{"formula": "Sn5STe4", "sg": "C2/m", "xc": "optPBE-vdW", "calculated band gap [eV]": 0.00}
{"formula": "monoclinic Ga₅Sb₂As₃", "sg": "Cm, #8", "xc": "hybrid DFT (HSE06)", "calculated band gap [eV]": 0.81, "experimental value": "GaAs0.6Sb0.4 (alloy, F-43m): band gap = 0.95 eV (298 K, E0 transition; flash-evaporated films and bulk samples, optical measurement)"}
{"formula": "tetragonal Hf₂Mo", "sg": "I4/mmm, #139", "case": "on the lattice of Ti2Mo", "xc": "hybrid DFT (HSE06)", "calculated band gap [eV]": 0.00}
{"formula": "ZnInGaGeN4", "sg": "Pm", "case": "on the lattice of ZnInGaSnN4", "xc": "hybrid DFT (HSE06)", "calculated band gap [eV]": 0.88}
{"formula": "cubic MgZrF₆ (magnesium hexafluorozirconate)", "sg": "Fm3̄m, #225", "xc": "r²SCAN0", "calculated band gap [eV]": 10.46}
{"formula": "monoclinic BiSAt", "sg": "P2₁/m, #11", "xc": "hybrid DFT (HSE06)", "calculated band gap [eV]": 2.08}
{"formula": "tetragonal TaTi₃C₂N₂", "sg": "P4/mmm, #123", "xc": "rev-vdW-DF2", "calculated band gap [eV]": 0.00}
{"formula": "MoN", "sg": "P-62m", "xc": "DFT (LDA)", "calculated band gap [eV]": 0.00, "experimental value": "MoN (phase not stated): band gap = 0 eV (a metal, no gap)"}
{"formula": "tetragonal Al₂Se₅", "sg": "I4/m, #87", "case": "-2% uniaxial strain along [100]", "xc": "GW (G₀W₀@HSE06)", "calculated band gap [eV]": 2.73}
{"formula": "tetragonal GaPO₄ (gallium orthophosphate)", "sg": "I4̄, #82", "case": "+1% uniaxial strain along [110]", "xc": "hybrid DFT (HSE06)", "calculated band gap [eV]": 6.86, "experimental value": "unstrained GaPO4 (P3121): band gap = 7.1 eV"}
{"formula": "orthorhombic NbRuPdCu", "sg": "Pmmm, #47", "xc": "DFT (LDA)", "calculated band gap [eV]": 0.00}
{"formula": "monoclinic Fe₂Pt₂Ga", "sg": "C2/m, #12", "xc": "DFT (LDA)", "calculated band gap [eV]": 0.00}
{"formula": "D03 Fe3Ga", "sg": "Fm-3m", "xc": "HSE12s", "calculated band gap [eV]": 0.00}
{"formula": "monoclinic Cu₂GeS₂Te", "sg": "Cm, #8", "xc": "PBE0-1/3", "calculated band gap [eV]": 2.25}
{"formula": "trigonal Mg₂TiO₄ (magnesium orthotitanate)", "sg": "P3̄m1, #164", "case": "+1.5% shear strain between [1-100] and [0001]", "xc": "RS-DDH", "calculated band gap [eV]": 7.25}
{"formula": "monoclinic AsSeF", "sg": "P2₁/m, #11", "xc": "HSE06+D3(BJ)", "calculated band gap [eV]": 2.14}
{"formula": "fcc copper", "case": "+1.8% shear strain between [001] and [110]", "xc": "HSEsol", "calculated band gap [eV]": 0.00, "experimental value": "unstrained Cu (Fm-3m): band gap = 0 eV (a metal, no gap)"}
{"formula": "cubic Sr₃GeO₅", "sg": "P4̄3m, #215", "xc": "hybrid DFT (HSE06)", "calculated band gap [eV]": 3.86}
{"formula": "RbN3", "sg": "P4/mmm", "xc": "DFT (r2SCAN)", "calculated band gap [eV]": 4.24}
{"formula": "orthorhombic Ag₂Au", "sg": "Cmcm, #63", "xc": "DFT (PBEsol)", "calculated band gap [eV]": 0.00}
{"formula": "monoclinic Y₂InCu₃O₆", "sg": "C2/m, #12", "xc": "DD-RSH-CAM+SOC", "calculated band gap [eV]": 4.09}
{"formula": "tetragonal Si₄C₃Ge", "sg": "I4̄2m, #121", "case": "-0.8% uniaxial strain along [001]", "xc": "DFT (r2SCAN)", "calculated band gap [eV]": 0.37}
{"formula": "tetragonal Zn₂SeTe", "sg": "P4̄m2, #115", "case": "+1.5% uniaxial strain along [001], other dimensions held", "xc": "HSE03", "calculated band gap [eV]": 1.70, "experimental value": "unstrained ZnSe0.5Te0.5 (alloy, F-43m): band gap = 2.3 eV"}
{"formula": "InGaPSb", "sg": "Pmm2", "case": "+3% uniaxial strain along [100], other dimensions held", "xc": "SCAN0", "calculated band gap [eV]": 1.32}
{"formula": "monoclinic LiO (lithium peroxide)", "sg": "C2/m, #12", "xc": "DFT (PBEsol)", "calculated band gap [eV]": 2.60, "experimental value": "LiO (P63/mmc): optical gap = 3.0 eV (powder, 295 K, UV/Vis diffuse reflectance)"}
{"formula": "cubic HfNi₄Au", "sg": "F4̄3m, #216", "xc": "PBEsol+DMFT", "calculated band gap [eV]": 0.00}
{"formula": "trigonal InAlSb₂", "sg": "P3m1, #156", "case": "-0.75% biaxial strain in the (0001) plane", "xc": "DFT (PBEsol)", "calculated band gap [eV]": 0.42}
{"formula": "orthorhombic Sc₂Se₂Te", "sg": "Immm, #71", "xc": "WC", "calculated band gap [eV]": 0.61}
{"formula": "Pt3Ag", "sg": "C2/m", "xc": "HSEsol", "calculated band gap [eV]": 0.00}
{"formula": "rhombohedral MnHfO₃", "sg": "R3̄, #148", "case": "on the lattice of MnPtO3", "xc": "hybrid DFT (HSE06)", "calculated band gap [eV]": 4.70}
{"formula": "hexagonal V₂GaC", "sg": "P6₃/mmc, #194", "case": "+3% biaxial strain in the (0001) plane", "xc": "DFT (PBEsol)", "calculated band gap [eV]": 0.00}
{"formula": "orthorhombic HgTe (mercuric telluride)", "sg": "Pnma, #62", "xc": "HSE06+D3(BJ)", "calculated band gap [eV]": 0.66, "experimental value": "HgTe (F-43m): band gap = 0.0 eV (300 K)"}